{"compound": "zincblende cadmium selenide", "space_group": "F-43m", "system": "+3% uniaxial strain along [110]", "lab value": "unstrained CdSe (P63mc): volume 28.05 Å³/atom (diffraction)", "method": "LDA", "cell volume per atom [Å³ per atom]": 27.7}
{"compound": "BrCl3CsMgRb", "space_group": "I4mm", "method": "PBEsol", "direction-averaged optical dielectric constant": 2.813, "static refractive index n(0) averaged over directions": 1.677, "birefringence Δn (n_e − n_o)": -0.007}
{"compound": "theta-alumina", "system": "at 6 GPa", "lab value": "Al2O3 (hexagonal, R-3c) at ambient pressure: thermal conductivity 30 W/(m K)", "method": "PET-OMAD-S (machine-learned potential)", "lattice thermal conductivity (κ_xx + κ_yy + κ_zz)/3 at 300 K [W/(m K)]": 41.25, "mean κ_lat of the monoisotopic crystal at T = 300 K [W/(m K)]": 41.34}
{"compound": "Na3S2Se2V", "space_group": "Fmm2", "method": "r2SCAN+rVV10", "m_h* (harmonic average over directions) [mₑ]": 0.613}
{"compound": "solid hydrogen peroxide (HO)", "space_group": "P41212", "system": "+1.6% biaxial strain in the (110) plane", "method": "DD-r2SCANH", "computed band gap E_g [eV]": 10.56}
{"compound": "Se7TaTeW3", "space_group": "P3m1", "method": "rVV10", "cell volume per atom [Å³ per atom]": 22.3}
{"compound": "HgO2Rb2", "space_group": "I4/mmm", "method": "PET-OMat-S+D3(BJ) (machine-learned potential)", "lattice thermal conductivity (κ_xx + κ_yy + κ_zz)/3 at 300 K [W/(m K)]": 1.565, "κ_L perpendicular to c at 300 K [W/(m K)]": 1.214, "c-axis lattice thermal conductivity at 300 K [W/(m K)]": 2.267, "mean κ_lat of the monoisotopic crystal at T = 300 K [W/(m K)]": 1.569}
{"compound": "InSr5", "space_group": "R32", "method": "LDA", "remark": "doubtful: it includes the strain energy of another functional's geometry", "E_f [eV/atom]": -0.01}
{"compound": "beta-MoGe2", "space_group": "I4/mmm", "system": "+1.6% uniaxial strain along [001], other dimensions held", "method": "PBEsol", "remark": "without LO-TO splitting", "top zone-centre optical mode [cm⁻¹]": 256}
{"compound": "Sn3Pb2Si3", "space_group": "P3m1", "system": "+0.5% biaxial strain in the (10-10) plane", "method": "r²SCAN", "remark": "doubtful: differences from other cells or methods may come from unequal k-meshes, smearings or other settings; without LO-TO splitting", "top zone-centre optical mode [cm⁻¹]": 320}
{"compound": "Mg2O6SrTe", "space_group": "R-3", "method": "r2SCAN+D4", "lowest Γ-point phonon frequency excluding acoustic modes (imaginary reported as negative) [cm⁻¹]": 103.6, "direction-averaged optical dielectric constant": 3.190, "static refractive index n(0) averaged over directions": 1.786, "birefringence Δn (n_e − n_o)": 0.049}
{"compound": "silver zinc phosphate", "space_group": "I-4", "lab value": "AgZnPO4 (P21/c): volume 14.08 Å³/atom (296 K, diffraction)", "method": "HSE06", "cell volume per atom [Å³ per atom]": 14.5}
{"compound": "B2GaP2Sb", "space_group": "P3m1", "method": "BEEF-vdW", "m_h* (harmonic average over directions) [mₑ]": 0.236, "modulus of rigidity (Hill average) [GPa]": 77.93, "Hill-averaged Young's modulus [GPa]": 184.9, "C11 [GPa]": 201.0, "C12 [GPa]": 46.57}
{"compound": "HfNbSn", "space_group": "I4mm", "method": "HSE06", "near-Fermi-level density of states (DOS, window half-width ≈ 0.2 eV) [states/eV per atom]": 0.826, "average band velocity magnitude at E_F [10⁵ m/s]": 2.818}
{"compound": "Al7AsInN5P2", "space_group": "Pm", "system": "-1% uniaxial strain along [010]", "method": "r²SCAN", "longest P bond length in the first coordination shell [Å]": 2.397}
{"compound": "NbRhSn", "space_group": "F-43m", "method": "PBEsol+DMFT", "largest local d moment surviving at long times in the paramagnet [Bohr magnetons]": 0.014, "maximum short-time (τ = 0) d-shell moment [Bohr magnetons]": 1.740}
{"compound": "CaAg2Se2", "space_group": "P-3m1", "method": "PET-OMAD-S (machine-learned potential)", "C44 [GPa]": 21.42, "Poisson's ratio from the Hill-averaged bulk and shear moduli": 0.336, "longitudinal wave velocity of the polycrystalline aggregate [km/s]": 3.696, "transverse acoustic velocity v_T in polycrystalline form [km/s]": 1.839, "Debye temperature (elastic) [K]": 218.6}
{"compound": "ordered Mg0.6Zn0.4O", "space_group": "I4/mmm", "method": "TASK", "computed smallest valence-to-conduction band gap at the same k-point [eV]": 4.923}
{"compound": "HfTi2GeC4", "space_group": "P3m1", "method": "EV93", "m_e* [mₑ]": 0.56}
{"compound": "ordered Ba0.5Sr0.5Cu", "space_group": "P4/mmm", "system": "on the lattice of BaSrZn2", "method": "PBEsol", "computed band gap E_g [eV]": 0.00}
{"compound": "AgCo2Sc", "space_group": "P4/mmm", "method": "PET-OMat-S (machine-learned potential)", "cell volume per atom [Å³ per atom]": 14.5}
{"compound": "AgZnInS3", "space_group": "Cm", "method": "r²SCAN", "density [g/cm^3]": 4.663, "avg. NN distance r_NN [Å]": 2.382, "lattice constant a [Å]": 13.31, "unit-cell edge length b [Å]": 3.961, "cell length c [Å]": 5.753, "β (conventional cell) [degrees]": 115.6}
{"compound": "SrAgAsO4", "space_group": "Cmcm", "method": "PBEsol", "cell volume per atom [Å³ per atom]": 15.0}
{"compound": "LaAlSeS", "space_group": "Pm", "method": "LDA", "modulus of rigidity (Hill average) [GPa]": 42.44, "Hill-averaged Young's modulus [GPa]": 106.7, "Poisson's ratio from the Hill-averaged bulk and shear moduli": 0.257, "longitudinal wave velocity of the polycrystalline aggregate [km/s]": 5.017, "transverse acoustic velocity v_T in polycrystalline form [km/s]": 2.870}